According to DFT (PBE), Si substituting for Ga in alpha-Ga2O3 (R-3c) (1 in 16) has an a-axis length of 5.063 angstrom, a c of 13.65 angstrom, an average distance from the impurity site to the 6 nearest atoms of 1.850 angstrom and a relative change in volume per atom of 0.268 %.
According to DFT (PBE), the (001) orthorhombic intermetallic RuFe2 surface (Fmmm) (d_slab = 6.2 Å) has an average DOS within approximately ±0.2 eV of the Fermi level of 1.416 states/eV per atom, a spin polarization near E_F of -9.24 % and a largest single-site spin moment (m_max) of 2.799 μ_B.
According to PBE+D3(BJ), hexagonal NbMo2TaS8 (niobium molybdenum tantalum sulfide) (P-6m2) has an average DOS within approximately ±0.4 eV of the Fermi level of 0.343 states/eV per atom.
According to r2SCAN+D4, the (101) bct C surface (I4/mmm) (10.8 Å slab, dangling bonds saturated with H) has a CBM depth below vacuum of 0.54 eV.
At the DFT (LDA) level, the (111) AuCu3-type ScIn3 surface (d_slab = 10.3 Å) (remark: doubtful) shows an average DOS within approximately ±0.2 eV of the Fermi level of 0.552 states/eV per atom.
According to DFT (LDA), a freestanding sheet of monoclinic WMoS4 (tungsten molybdenum sulfide) (Pm) (N = 2 layers) (remark: doubtful) has an E_vac − E_VBM of 5.58 eV.
According to DFT (PBE), the (11-20) trigonal Cd2HgS2Se surface (P3m1) (d_slab = 4.3 Å) has a CBM depth below vacuum of 4.09 eV.
According to PBE+D3(BJ), a freestanding sheet of tetragonal SnCuO2 (tin copper oxide) (P4mm) (N = 2 layers) has a work function φ of 5.09 eV.
At the DFT (PBEsol) level, Ir substituting for Pt in PtIn2 (Fm-3m) (1 in 8) shows a substitution energy E_sub of 0.95 eV.
According to HSE06+D3(BJ), the (100) tetragonal Sc2S2Se surface (I-4m2) (d_slab = 7.6 Å) has a CBM depth below vacuum of 4.80 eV.
According to DFT (PBE), sphalerite (ZnS) has a volume per atom of 20.2 Å³ per atom. Experimentally, it has a volume of 19.09 Å³/atom (diffraction).
According to DFT (PBEsol), Fe substituting for Ga (next to 2 As and 2 Sb) in Ga3As2Sb (Imm2) (6.67% Fe) has an a-axis length of 4.045 angstrom, a b-axis lattice constant of 12.36 angstrom, a c of 5.880 angstrom, an average distance from the impurity site to the 4 nearest atoms of 2.423 angstrom and a relative change in volume per atom of -1.113 %.
According to DFT (PBEsol), substitutional gold (Au_Ag) in cubic Ag (Fm-3m) (substituted fraction x = 1/27) has an a-axis length of 4.054 angstrom, an average distance from the impurity site to the 12 nearest atoms of 2.870 angstrom and a relative change in volume per atom of 0.104 %.
At the DFT (PBEsol) level, the (100) surface of Cd2Hg3SeTe4 (Imm2) (9.1 Å film) shows a calculated min. direct gap of 0.858 eV.
According to DFT (r2SCAN), a neutral Mo vacancy in β-MoSi2 (P6222) (27-atom cell, Mo-rich) has a defect formation enthalpy ΔH_f of 3.26 eV.
According to DFT (r2SCAN), zinc-site copper (Cu_Zn) (site 2 of 2) in trigonal HgCdZn2S4 (mercury cadmium zinc sulfide) (P3m1) (substituted fraction x = 1/8) has a substitution energy E_sub of 1.87 eV.
According to DFT (r2SCAN), Hf5ZrN6 (P-6m2) has an a-axis length of 3.142 angstrom and a c of 16.28 angstrom.
According to DFT (r2SCAN), Rb2Au2I5Cl (Cm) has an E_f of -0.98 eV per atom.
At the DFT (r2SCAN) level, the (100) tetragonal WGeSi surface (I4mm) (d_slab = 6.5 Å) shows an average nearest-neighbor distance of 2.575 angstrom, a vertical distance between the film's topmost and bottommost nuclei of 5.134 angstrom and a smallest interatomic separation of 2.522 angstrom.
According to DFT (PBEsol), monoclinic Li3GaAlInO6 (Cm) has a volume per atom of 9.3 Å³ per atom.
According to PBE+D3(BJ), tantalum-site vanadium in trigonal TaMoS3Te (P3m1) (substituted fraction x = 1/4) has an average DOS within approximately ±0.4 eV of the Fermi level of 0.377 states/eV per atom, a spin polarization near E_F of -9.34 %, a total magnetization of the cell of 1.339 μ_B and a largest single-site spin moment (m_max) of 0.790 μ_B.
According to DFT (PBEsol), a neutral Sn vacancy (site 5 of 11) in Os3Sn15O14 (Cm) (32-atom cell) has a calculated largest eigenvalue gap in the neighborhood of the Fermi level of 0.622 eV and a calculated energy separation between the highest filled and lowest empty states of 0.000 eV.
According to MACE-MPA-0 (machine-learned potential), the (001) rocksalt NiH surface (d_slab = 7.3 Å) has a surface energy γ of 2.46 J/m^2.
According to DFT (PBEsol), the (11-20) rhombohedral Al2NP surface (R3m) (d_slab = 5.2 Å) has an E_vac − E_VBM of 5.24 eV.